{"formula": "ordered Zr0.5Ti0.5O2", "sg": "Cm, #8", "case": "biaxially strained by +2.4% in the (010) plane", "xc": "GGA-PBEsol", "mean atomic volume [A^3/atom]": 13.6}
{"formula": "HfZr2TiO8", "sg": "Cmm2", "case": "+2.4% biaxial strain in the (001) plane", "xc": "GGA-PBE", "computed min. direct gap [eV]": 2.610}
{"formula": "InSn", "sg": "Pm-3m, #221", "xc": "GGA-PBE", "D_calc [g cm⁻³]": 6.959, "average nearest-neighbor distance ⟨dNN⟩ [Å]": 3.308, "unit-cell edge length a [Å]": 3.820, "minimum distance from Sn to any other atom [Å]": 3.308}
{"formula": "GeSe", "sg": "P63/mmc, #194", "xc": "DFT-LDA", "mean atomic volume [A^3/atom]": 21.4, "experiment": "GeSe (Pnma): volume 22.57 Å³/atom (diffraction)"}
{"formula": "MgCuH3F", "sg": "Amm2", "xc": "GGA-PBEsol", "remark": "without LO-TO splitting", "highest-frequency Γ mode without LO–TO splitting [cm^-1]": 1430}
{"formula": "ordered InTe0.5Se0.5", "sg": "P63mc, #186", "xc": "r2SCAN+D3(BJ)", "computed E_gap [eV]": 0.58}
{"formula": "GaB3N2P2", "sg": "Pmm2, #25", "xc": "r2SCAN0", "computed min. direct gap [eV]": 2.726}
{"formula": "Fe5Co4Pd", "sg": "P4/m, #83", "case": "-1.6% [110] uniaxial strain", "xc": "EAM (force field)", "strain energy [meV per atom]": 0.978, "σ (uniaxial, tension positive) [GPa]": -1.654}
{"formula": "ZnFeO2", "sg": "P4/mmm, #123", "xc": "MACE-MPA-0 (machine-learned potential)", "mean atomic volume [A^3/atom]": 11.2}
{"formula": "CuZn3O4", "sg": "Amm2, #38", "xc": "GGA-PBE", "D_calc [g cm⁻³]": 5.473, "average nearest-neighbor distance ⟨dNN⟩ [Å]": 1.986, "unit-cell edge length a [Å]": 3.248, "unit cell dimension b [Å]": 6.515, "c-axis lattice parameter [Å]": 9.283, "avg. NN distance at the Cu site (4 neighbors) [Å]": 2.000}
{"formula": "Ba2PbGeF12", "sg": "C2/m, #12", "xc": "PW91", "formation enthalpy [eV/atom]": -2.98}
{"formula": "PdCd3", "sg": "Pm-3m", "xc": "GGA-PBEsol", "mean atomic volume [A^3/atom]": 18.0}